Calculated properties

AFQMC gives AlSe (aluminum monoselenide) [R-3m] a cohesive energy of the solid of 3.973 eV atom⁻¹.
WC predicts that Ti2Cd [Fmmm] has a DOS within ~0.4 eV of EF of 0.776 states/eV per atom.
HSE06 predicts that Ag2GeS3 [Cc] ((010) in-plane biaxial strain of -1%) has a longest Ge bond length in the first coordination shell of 2.322 Å and an out-of-plane strain ε⊥ for the (010) orientation of 0.836 %.
In experiments on LiH2N (I-4), the formation enthalpy is -43.5 kcal/mol (298 K). RPA@r2SCAN predicts that LiH2N [P-421m] has a formation energy from the elements of -0.5 eV atom⁻¹.
When MoTe2 (P63/mmc) at ambient pressure is measured, the smallest direct gap is 1.03 eV (room-temperature photoluminescence). HSE03 gives hexagonal molybdenum ditelluride (under an applied pressure of 3 GPa) a computed Eg^dir of 1.338 eV.
r²SCAN predicts that ordered GaP0.25As0.5Sb0.25 [I-4] has a formation energy from the elements of -0.4 eV atom⁻¹.
r²SCAN predicts that MgAg2SnSe4 [I-42m] has a computed bandgap of 0.5 eV.
HSE06 gives CuSnF6 [P-1] (ε_[010] = -3%, uniaxial) (remark: without LO-TO splitting) an ω_max(Γ) of 633 cm^-1.
BEEF-vdW gives ordered GaP0.2As0.2Sb0.6 [R3m] ((10-10) in-plane biaxial strain of +1.6%) (remark: without LO-TO splitting) an ω_max(Γ) of 311 cm^-1.
PET-OMAD-S (machine-learned potential) predicts that Cu3NbSe2Te2 [Cmm2] (remark: without LO-TO splitting) has an ω_max(Γ) of 299 cm^-1.
HISS predicts that Cu2AsTe [P-6m2] has a mean atomic volume of 18 A^3/atom.
PBEsol gives Ga6P2As3Sb [Pmm2] a mean atomic volume of 23 A^3/atom.
In experiments on VO2 (P42/mnm), the volume is 9.77 Å³/atom (diffraction). r²SCAN gives rutile vanadium dioxide [P42/mnm] a mean atomic volume of 10 A^3/atom.
r²SCAN gives Na3AuO [Pm-3m] ((001) in-plane biaxial strain of +1%) a D_calc of 4.945 g/cm^3, an average distance from each atom to its closest neighbor of 2.462 Å, a minimum first-shell coordination distance d_min of O of 2.258 Å, a longest O bond length in the first coordination shell of 2.290 Å and an out-of-plane strain ε⊥ for the (001) orientation of -0.413 %.
PBEsol predicts that SrGa4O7 [C2/c] (+1.6% uniaxial strain along [001]) has a lowest ω_opt(Γ) (< 0 if imaginary) of 72.69 cm^-1.
r2SCAN+D3(BJ) gives PO2 [C2] a lowest ω_opt(Γ) (< 0 if imaginary) of 24.51 cm^-1.
As measured, WB2 (P63/mmc) has a band gap of 0 eV (metallic, no gap). HSE06 gives WB2 (tungsten diboride) [Pmmn] a computed bandgap of 0.0 eV.
PBEsol predicts that ordered Ga0.5Al0.5N [P2/m] has a mean atomic volume of 9 A^3/atom.
WC predicts that Pd4Al3In5 [P-43m] has a computed bandgap of 0.0 eV.
PBEsol predicts that Ru3As7P5 [P1] (ε_[010] = +3%, uniaxial) has a ΔE vs. the undeformed cell of 8.629 meV atom⁻¹ and a longitudinal stress in uniaxial tension (+) or compression (−) of 5.335 GPa.
r²SCAN predicts that CuCNO [P63mc] has a formation energy from the elements of -0.2 eV atom⁻¹.
r2SCAN+D3(BJ) predicts that LuOI (lutetium oxyiodide) [P4/nmm] has a computed Eg^dir of 4.044 eV.
HSE06 gives ordered Ge0.5Si2.5C [Pmm2] (uniaxially strained by +3.6% along [100], zero transverse strain) (remark: doubtful) a computed bandgap of 0.2 eV.
PBEsol gives Ag3VS2Te2 [Cmm2] an orientationally averaged effective hole mass (harmonic average) of 0.438 mₑ, a shear modulus (VRH average) of 11.36 GPa, an isotropic Young's modulus in the Voigt–Reuss–Hill (VRH) scheme of 29.99 GPa, a VRH Poisson's ratio of 0.319 and a longitudinal sound velocity vl (polycrystalline) of 2.863 km s⁻¹.
sX-LDA gives HfZr2Cu [P4/mmm] a computed bandgap of 0.0 eV.
PBEsol+D3(BJ) predicts that ordered Mg0.5Cd0.5O [R3m] has a mean atomic volume of 14 A^3/atom.
r2SCAN+D3(BJ) gives Rh3P3I5Br [P31m] (remark: without LO-TO splitting) an ω_max(Γ) of 465 cm^-1.
PBEsol gives Ce2O2Se (cerium oxyselenide) [P-3m1] a magnetic moment per atom of 0.4 Bohr magnetons per atom.
r2SCAN+D3(BJ) gives InSnSb [P63mc] (ε_[0001] = -2.4%, uniaxial) (remark: doubtful) a DOS within ~0.2 eV of EF of 0.362 states/eV per atom.
r2SCAN+D4 predicts that tetradymite-type Bi2Te2Se [R-3m] (+1.8% [11-20]/[1-100] shear strain) has a ΔE vs. the undeformed cell of 0.921 meV atom⁻¹ and a shear component of the stress tensor of 0.492 GPa.
PBEsol gives Ca2In2O5 [I-42m] an εs of 12.
PET-OMat-S (machine-learned potential) gives PdRhCo3 [Cmmm] an aggregate shear-wave velocity VS of 2.976 km s⁻¹ and a Debye temperature from elastic constants of 425.3 K.